DFT results

* Al3AsP2 in Cm: PBE mean Al–neighbor distance (4 nearest neighbors) 2.419 angstrom
* Ir2MgO4 in Fd-3m, V_O^{0}, supercell size: 28 atoms: PBEsol mean outward relaxation of the nearest neighbours around the defect -0.161 angstrom, maximum host-atom displacement Δr_max 0.250 angstrom
* As2Au2Sr (100) in P4/nmm, 9.0 Å thick film: PBEsol nearest-neighbor distance averaged over all atoms 2.724 angstrom, slab thickness between the outermost nuclei 7.349 angstrom, closest atom–atom distance 2.576 angstrom
* ordered Hg0.4Zn0.6S in P1, Hg_S^{0} (site 2 of 5), pure-element reservoirs, 30-atom supercell: WC (remark: doubtful: it includes the strain energy of another functional's geometry) defect formation energy 5.27 eV
* GeO3Si in R-3: GLLB-SC calculated bandgap energy 4.68 eV
* TiTa2NbC4 in P2/m, neutral Ti vacancy, 32-atom cell: PBEsol mean outward relaxation of the nearest neighbours around the defect 0.049 angstrom, maximum host-atom displacement Δr_max 0.105 angstrom
* AlO3Sc in R3c: HSEsol calculated largest energy gap near the Fermi level 6.688 eV, calculated occupied-unoccupied gap 6.688 eV
* As2BaCo2 (101) in I4/mmm, 11.1 Å thick film: PBEsol nearest-neighbor distance averaged over all atoms 2.455 angstrom, slab thickness between the outermost nuclei 10.04 angstrom, closest atom–atom distance 2.207 angstrom
* Bi2S3 in R-3m: PET-OMAD-S+D3(BJ) (machine-learned potential) volume 24.1 Å^3/atom; vs experimental value: Bi2S3 (Pnma): volume 25.36 Å³/atom (diffraction)
* CsYO2 in P63/mmc, neutral Li interstitial, 32-atom cell: PBEsol maximum host-atom displacement Δr_max 0.501 angstrom
* InSe (010) in Pnnm, 22.1 Å thick film: PBE work function φ 4.17 eV; vs experimental value: InSe (R3m): work function 4.5 eV ((001) face, XPS secondary-electron cutoff)
* Cu2OSe in P-4m2: PBE+D3(BJ) density of states within about 0.4 eV of the Fermi energy 0.414 states/eV per atom
* O2SSc2 in P6_3/mmc, S_i^{0}, pure-element reservoirs, 30-atom supercell: MACE-MPA-0 (machine-learned potential) defect formation energy 3.16 eV
* HfZr2W3N6 in P3: rSCAN (remark: doubtful: it includes the strain energy of another functional's geometry) E_form -1.20 eV atom⁻¹
* ordered Cs0.5Rb0.5F (11-20) in R-3m, 8.4 Å thick film: PBE+D3 VBM depth below vacuum 5.21 eV
* Al2RhRu in P4/mmm: r2SCAN density 8.118 g/cm3, nearest-neighbor distance averaged over all atoms 2.578 angstrom, mean Rh–neighbor distance (8 nearest neighbors) 2.578 angstrom, mean Ru–neighbor distance (8 nearest neighbors) 2.578 angstrom